crystal  symmetry  case  theory  atomic volume [Å^3/atom]  experiment
rhombohedral HgZnS₂  R3m  at a pressure of 4 GPa  PBE  22.0  -
orthorhombic ScPb₂NbO₆  Pmm2  ε_biax = -1% in the (010) plane  PBEsol  13.5  -
orthorhombic PtGe₂  Pnnm  -  PBEsol  17.4  volume = 17.39 Å³/atom (diffraction)
orthorhombic HfTi₃O₈  Cmmm  -  r2SCAN  9.6  -
RuNiCu2  Cm  +1% biaxial strain in the (100) plane  PET-OMat-S (machine-learned potential)  12.3  -
Bi8Te9  R-3m  +2% biaxial strain in the (0001) plane  rVV10  36.8  unstrained Bi8Te9 (R-3m): volume = 34.02 Å³/atom (diffraction)
beta-MoSi₂  -  ε_biax = +2% in the (0001) plane  PBE  14.0  unstrained MoSi2 (I4/mmm): volume = 13.42 Å³/atom (diffraction)
cubic CsLaFeTaO₆  F4̄3m  -  r2SCAN  13.2  -
Pb2TiNbO6  P4/mmm  -  PBEsol  12.6  -
HfN  P63/mmc  at 5 GPa  PET-OMAD-S (machine-learned potential)  11.1  HfN (Fm-3m) at ambient pressure: volume = 11.53 Å³/atom (diffraction)
Ti₂CSn MAX phase  -  -  PET-OMat-S (machine-learned potential)  15.1  -
AgZnF3  Cmcm  at 16 GPa  PBE  11.2  AgZnF3 (Pm-3m) at ambient pressure: volume = 11.77 Å³/atom (diffraction)
Sr2MnCoO6  Fm-3m  -1.6% uniaxial strain along [110]  PBE  11.3  -
L10 CoPt  P4/mmm  at 6 GPa  PET-OMat-S (machine-learned potential)  12.7  CoPt (P4/mmm) at ambient pressure: volume = 13.34 Å³/atom (diffraction)
rhombohedral Ge₅Si₉  R3m  +0.75% strain applied along the [0001] axis  PET-MAD-S 1.6 (machine-learned potential)  21.1  -
hexagonal Zr₃Al₃C₅  P6₃/mmc  -  SevenNet-l3i5 (machine-learned potential)  12.3  -
orthorhombic GaB₃N₂As₂  Pmm2  -  rVV10  14.7  -
anti-NiAs-type NbN  -  ε_biax = +1.6% in the (0001) plane  PET-MAD-S 1.6 (machine-learned potential)  11.0  unstrained NbN (P63/mmc): volume = 10.55 Å³/atom (diffraction)
hexagonal ScV₂N₂Br  P6̄m2  +4.5% strain applied along the [11̄00] axis  PET-OMat-S (machine-learned potential)  13.7  -
rhombohedral CoNiSi₄  R3̄m  +1.5% strain applied along the [0001] axis  PBE  13.1  -
orthorhombic TiSiO₄  Cmmm  at a pressure of 5 GPa  PBEsol  8.9  -
tetragonal Pb₄CdSe₅  I4/mmm  -  PBEsol  27.4  -
SnGeSi4N8  Pm  -  GFN1-xTB (tight binding)  11.9  -
γ''-FeN  -  +1.6% strain applied along the [110] axis  PBEsol  9.1  unstrained FeN (F-43m): volume = 9.99 Å³/atom (diffraction)